delafossite copper(I) gallium oxide
functional: LDA
theoretical minimum direct band gap: 1.677 eV
measured: CuGaO2 (Pna21): band gap = 1.47 eV (powder, diffuse reflectance absorption edge)

Mg3Sb2 (P-3m1)
functional: rSCAN
volume per atom: 26.2 Å3/atom
measured: volume = 26.18 Å³/atom (diffraction)